Computed values

In4SbAs3 in P-43m was studied in DFT (PBE), where its density equals 5.346 g/cm3, its ⟨dNN⟩ equals 2.715 angstrom, its unit-cell edge length a equals 6.302 angstrom, its average distance d_avg from As to the 4 nearest atoms equals 2.701 angstrom and its average distance d_avg from Sb to the 4 nearest atoms equals 2.817 angstrom. Within PBE+D3, oxygen substituting for nitrogen (O_N) (4-fold site) in CdN2Si in R3m, no. 160 (on 1 of 14 sublattice sites) (remark: doubtful: it includes the strain energy of another functional's geometry) is found to have an energy of substitution of -3.13 eV. Within HSE06@PBE, the (010) surface plane of alpha-C2N3Rb (9.8 Å thick) is found to have an IP of 6.96 eV. GaS in R-3m (under +2.4% of biaxial strain in the (0001) plane) was studied in PBE+D3(BJ), where its unit-cell edge length a equals 3.703 angstrom and its c lattice constant equals 22.70 angstrom. Measurements on unstrained GaS (3-layer polytype, R-3m) find a = 3.605, c = 23.45 Å (powder X-ray diffraction). Within DFT (PBEsol), a neutral mercury vacancy (V_Hg) (next to 3 S and 1 Se) in Hg2S2Se3Zn3 in Cm, no. 8 (simulation box of 30 atoms) is found to have a mean outward relaxation of the nearest neighbours around the defect of -0.227 angstrom and a maximum displacement of a host atom from its unrelaxed position of 0.242 angstrom. AsGa5P2Sb2 in P1, no. 1 was studied in PET-OMat-S+D3(BJ) (machine-learned potential), where its volume equals 23.8 A^3/atom. Within DFT-LDA, the (100) surface plane of HfSeSi in P4/nmm, no. 129 (7.2 Å thick) is found to have a CBM depth below vacuum of 4.81 eV. Ge3Si2Sn in P3m1, no. 156 was studied in DFT (PBEsol), where its Voigt–Reuss–Hill shear modulus equals 43.17 GPa, its VRH-averaged elastic modulus E equals 106.8 GPa, its elastic stiffness coefficient c11 equals 127.8 GPa, its elastic stiffness coefficient c12 equals 39.66 GPa, its elastic stiffness coefficient c13 equals 32.20 GPa and its elastic stiffness coefficient c33 equals 145.4 GPa. Within r2SCAN+rVV10, CNVW in R3m, no. 160 is found to have an electronic DOS in a window of about ±0.2 eV centered on the Fermi energy of 0.424 states/eV per atom and a mean carrier speed at the Fermi energy of 4.722 10⁵ m/s. The (11-20) surface plane of F3Lu in P-3m1, no. 164 (5.8 Å thick) was studied in DFT (PBE), where its ⟨dNN⟩ equals 2.132 angstrom, its slab thickness between the outermost nuclei equals 5.012 angstrom and its shortest interatomic distance equals 2.090 angstrom. Al5Cu2Ni2Pt in P3m1, no. 156 was studied in SCAN, where its computed VBM–CBM gap equals 0.00 eV. The (110) surface plane of W in Im-3m, no. 229 (9.0 Å thick) was studied in DFT-LDA, where its electronic DOS in a window of about ±0.2 eV centered on the Fermi energy equals 0.776 states/eV per atom. GaTa4Se8 in F-43m was studied in DFT (PBEsol) (remark: doubtful), where its electronic DOS in a window of about ±0.4 eV centered on the Fermi energy equals 0.403 states/eV per atom. Within rev-vdW-DF2, indium substituting for antimony (In_Sb) (site 2 of 2) in BiPtSb in R3, no. 146 (on 1 of 8 sublattice sites) is found to have an electronic DOS in a window of about ±0.4 eV centered on the Fermi energy of 0.343 states/eV per atom. Within DFT (PBEsol), the (11-20) surface of CdSe in P63/mmc (8.1 Å film) is found to have a γ_surf of 0.24 J/m2. Within HSE06@PBE, the (110) surface plane of F2NaRb in P4/mmm, no. 123 (5.3 Å thick) is found to have a computed direct band gap of 6.322 eV. A neutral cesium vacancy (V_Cs) in CsS4Sb2 in P-1, no. 2 (28-site supercell, all Δμ = 0 relative to the elemental phases) was studied in MACE-MPA-0 (machine-learned potential), where its formation energy E_f equals 2.72 eV. Gold substituting for germanium (Au_Ge) in rhombohedral GeTe (-1.5% biaxial strain in the (0001) plane, 1/16 doping) was studied in DFT (PBE) (remark: doubtful: it relaxed to a cell whose proportions differ from the given one's by over 8%), where its energy of substitution equals 0.44 eV. The (100) surface plane of AlSb in Cmcm, no. 63 (5.5 Å thick) was studied in DFT-LDA (remark: doubtful: it includes the strain energy of another functional's geometry), where its γ_surf equals 0.47 J/m2. Within DFT (PBE), a neutral Ge vacancy (site 1 of 3) in SiGe in P3m1 (under +1.5% of biaxial strain in the (0001) plane ({111} on the underlying cubic axes), 24-atom cell, Ge-rich) (remark: doubtful: it includes the strain energy of another functional's geometry) is found to have a formation energy E_f of 2.99 eV. A neutral Ge vacancy in Pt2GeSi in Pmc21 (32-atom cell) was studied in r2SCAN meta-GGA, where its electronic DOS in a window of about ±0.4 eV centered on the Fermi energy equals 0.222 states/eV per atom. GeMo2Si5V in Cm, no. 8 was studied in DFT (PBEsol), where its electronic DOS in a window of about ±0.2 eV centered on the Fermi energy equals 0.347 states/eV per atom. Within DFT (PBE), AlInS3 in Cm, no. 8 is found to have a hole effective mass (harmonic mean over directions) of 1.028 m₀. Within r2SCAN meta-GGA, GeLi4O10SiTi2 in P-4m2, no. 115 (remark: doubtful: it includes the strain energy of another functional's geometry) is found to have an enthalpy of mixing ΔH_mix from the P4/nmm end members Li2TiGeO5 and Li2TiSiO5 of 2.689 meV atom⁻¹.